1. 3R-MoSSe, (0001)-plane biaxial strain: -2%: GFN1-xTB (tight binding) (remark: doubtful: it relaxed to a cell whose proportions differ from the given one's by over 8%; without LO-TO splitting) ω_max(Γ) 372 cm-1 [experiment: MoSSe (Janus 2H-type monolayer, P3m1): highest zone-centre phonon 441 cm⁻¹ (monolayer, 298 K, Raman)]
2. bismuth tantalate (BiTaO4) (space group Cmmm): DFT (r2SCAN) volume 14.2 Å^3/atom [experiment: BiTaO4 (Pnna): volume 13.72 Å³/atom (diffraction)]
3. Ge3SiSn2 (space group P3m1), (0001)-plane biaxial strain: +2%: DFT-PBEsol volume 26.9 Å^3/atom
4. Ba4HfO12Ti2Zr (space group I4/mmm), (001)-plane biaxial strain: +0.5%: PET-OMat-S (machine-learned potential) strain-induced change in total energy 0.705 meV/atom, average in-plane stress (σ_xx + σ_yy)/2 (tensile > 0) 1.578 GPa
5. Ag2GeO2 (space group C2/c): DFT-PBEsol calculated energy band gap 1.15 eV
6. C2PtSi2Sn (space group P3m1): PET-OMat-S (machine-learned potential) (remark: doubtful: it includes the strain energy of another functional's geometry) formation energy from the elements -0.05 eV atom⁻¹
7. MoO12Te3 (space group Cmmm): DFT (LDA) formation energy from the elements -1.36 eV atom⁻¹
8. AsSeSn, two-dimensional crystal: DFT-PBEsol valence band maximum below the vacuum level 5.80 eV
9. normal spinel magnesium indium oxide: HSE06@PBE calculated minimum direct band gap 3.255 eV
10. CSSc2 (space group P3m1): DFT (r2SCAN) (remark: doubtful) hole effective mass (harmonic mean over directions) 1.457 m₀
11. AgGaSSe (space group Pm): DFT (r2SCAN) average DOS within approximately ±0.2 eV of the Fermi level 0.332 states/eV per atom
12. AlCu2Ni (space group Fm-3m), at 6 gigapascals: DFT-PBE average DOS within approximately ±0.2 eV of the Fermi level 0.392 states/eV per atom, average v_F 8.204 10⁵ m/s
13. ordered Ta0.5Nb0.5C (space group P-6m2): DFT-PBEsol volume 11.3 Å^3/atom
14. PZO (PbZrO3) (space group Pnma), uniaxially strained by +2% along [010]: DFT-PBEsol distance from Zr to its farthest first-shell neighbor 2.131 angstrom, mean ε_trans -0.633 %
15. NbO6Pb2Ru (space group P4/mmm): DFT-PBE calculated density 8.879 g/cc, mean nearest-neighbour distance 2.146 angstrom, lattice parameter along the a axis 4.053 angstrom, lattice constant c 8.020 angstrom, average distance from the Ru site to its 6 nearest neighbors 2.030 angstrom
16. Al2BN3 (space group P3m1), at 6 gigapascals: PET-OMAD-S (machine-learned potential) volume 8.8 Å^3/atom
17. CoCdCr4O8 (space group F-43m), on the lattice of CoZnCr4O8: DFT (r2SCAN) magnetic moment per atom 1.07 μB/atom
18. AlBi2Ga2N5 (space group I-4m2): DFT-PBE formation energy from the elements 0.13 eV atom⁻¹
19. Co3Fe2Pt3 (space group P-4m2): PET-OMat-S (machine-learned potential) (remark: without LO-TO splitting) ω_max(Γ) 246 cm-1
20. As3CsHgO6 (space group R3): HSE06@PBE calculated minimum direct band gap 3.069 eV
21. copper (Cu): DFT-PBEsol average DOS within approximately ±0.2 eV of the Fermi level 0.296 states/eV per atom, average v_F 10.97 10⁵ m/s, Hill shear modulus 59.18 GPa, modulus of elasticity (Hill average) 158.7 GPa, second-order elastic constant C11 206.3 GPa, second-order elastic constant C12 146.0 GPa [experiment: shear modulus 48 GPa (fcc), Young's modulus 124 GPa (fcc), C11 168 GPa (single crystal, 300 K), C12 121 GPa (fcc, single crystal)]
22. cubic calcium fluoride: BLYP volume 14.4 Å^3/atom [experiment: volume 13.50 Å³/atom (100 K, diffraction)]
23. CHf2N3Nb2 (space group I4/mmm), at 10 gigapascals: DFT (r2SCAN) lattice parameter along the a axis 4.447 angstrom, mean nearest-neighbour distance 2.180 angstrom, average distance from the Hf site to its 6 nearest neighbors 2.223 angstrom
24. HfSSe, sheet: hybrid DFT (HSE06) calculated energy band gap 1.42 eV